First-principles data

GGA-PBE predicts that NaIn in Fd-3m has a theoretical band gap Eg of 0.0 eV. r²SCAN gives Zr4GeSi in P4/nmm a V/N of 20 Å³ per atom. r²SCAN gives Cr3S6V in R3, rhombohedral a maximum local moment m_max of 2.81 μB, a saturation magnetisation μ_0M_s of 0.74 T and a ferromagnetic stabilization energy relative to the lowest competing magnetic order of 13 meV per magnetic atom. In the lab, V0.25Cr0.75S1.5 (alloy, R-3) shows a saturation moment per atom of 0.092 μB (5 K, SQUID). r²SCAN predicts that Ag2Cd(CN)4 in P2/m has a net magnetic moment μ of 0.0 μ_B/atom. r2SCAN+rVV10 gives lithium oxalate (Li2C2O4) in P21/c, monoclinic a mass density of 2.32 g/cm³, an energy relative to competing phases of 57 meV per atom and a crystal binding energy relative to isolated atoms of 5.50 eV atom⁻¹. r2SCAN+U gives NaTl2MnF6 in I4/mmm a theoretical minimum direct band gap of 1.81 eV. r2SCAN+U, with Eu²⁺ and U = 5 eV gives EuGaBS4 in Ama2 a band gap calculated using r²SCAN+U with explicit 4f electrons of 2.15 eV. r2SCAN+rVV10 predicts that Cl2MnO in Immm, orthorhombic has a net magnetic moment μ of 0.0 μ_B/atom. HSEsol predicts that Cl5K2Pt in P4/mmm, tetragonal has a theoretical band gap Eg of 0.7 eV. r2SCAN+rVV10 gives ordered RuBr2.5Cl6.5 in P1, triclinic (remark: the magnetic order is undecided) a maximum local moment m_max of 1.17 μB, a saturation magnetisation μ_0M_s of 0.00 T and a ferromagnetic stabilization energy relative to the lowest competing magnetic order of -1 meV per magnetic atom. r2SCAN+rVV10 gives F3ITh in P21/m, monoclinic a heat of formation of -3.7 eV atom⁻¹. HSE predicts that Ca3Sb4Y2 in P-3m1, trigonal has a theoretical band gap Eg of 0.8 eV. HSEsol predicts that Pt3Rb2Se4 in P6/mmm, hexagonal has a theoretical minimum direct band gap of 2.60 eV, a mass density of 3.75 g/cm³ and an energy relative to competing phases of 35 meV per atom. r²SCAN gives Cs2NaAu6Bi in Fm-3m a V/N of 33 Å³ per atom. r²SCAN gives F2LiO2V in P21/c, monoclinic a heat of formation of -2.8 eV atom⁻¹. r²SCAN gives tetragonal Ba2Cu3O6Y a heat of formation of -2.1 eV atom⁻¹. r²SCAN predicts that ordered Cs0.5Na0.5F in Pna21, orthorhombic has a net magnetic moment μ of 0.0 μ_B/atom. r2SCAN+rVV10 predicts that FeO3V in Pnma, orthorhombic has a maximum local moment m_max of 3.46 μB, a saturation magnetisation μ_0M_s of 0.69 T, an absolute spin polarisation at the Fermi level of 100 % and a ferromagnetic stabilization energy relative to the lowest competing magnetic order of -46 meV per magnetic atom. Experiment gives FeO3V (phase not stated) a saturation moment per atom of 0.03 μB (4.2 K, at 11 kG, weak net moment, vibrating coil magnetometer). r²SCAN predicts that N3TaTh in Pnma, orthorhombic has a G-modulus of 141 GPa and an elastic modulus of 358 GPa. r²SCAN predicts that Ca2K3La3S8 in R-3m, rhombohedral has a V/N of 27 Å³ per atom. r²SCAN gives titanium monoxide (TiO) in P-62m, hexagonal a mass density of 5.17 g/cm³, an energy relative to competing phases of -84 meV per atom, a crystal binding energy relative to isolated atoms of 6.57 eV atom⁻¹ and a density of states at the Fermi level of 0.09 per eV per atom. Experiment gives TiO (cubic, Fm-3m) a density of 4.93 g/cm³. Experiment gives TiO (phase not stated) a cohesive energy of 1238.8 kJ/mol (enthalpy of atomisation at 298.15 K). GGA-PBE predicts that AlHfO5Y in C2/c, monoclinic has a V/N of 13 Å³ per atom. a Pourbaix diagram (r2SCAN+U, with tabulated energies of ions and oxides) predicts that MgMnO3 in R-3, rhombohedral has a max. dissolved or volatilized atom fraction (O and H not counted, pH 14, E = 0.6 to 1.5 V) of 50 %, a Pilling–Bedworth ratio for the O-containing solids formed at the material's least stable point from 0.6 to 1.5 V at pH 14 of 0.8 and a worst-case Pourbaix instability (pH = 14, E = 0.6 to 1.5 V) of 0.11 eV atom⁻¹. r²SCAN gives V3S4 in C2/m a mass density of 4.01 g/cm³, an energy relative to competing phases of -38 meV per atom, a crystal binding energy relative to isolated atoms of 4.99 eV atom⁻¹ and a density of states at the Fermi level of 0.07 per eV per atom.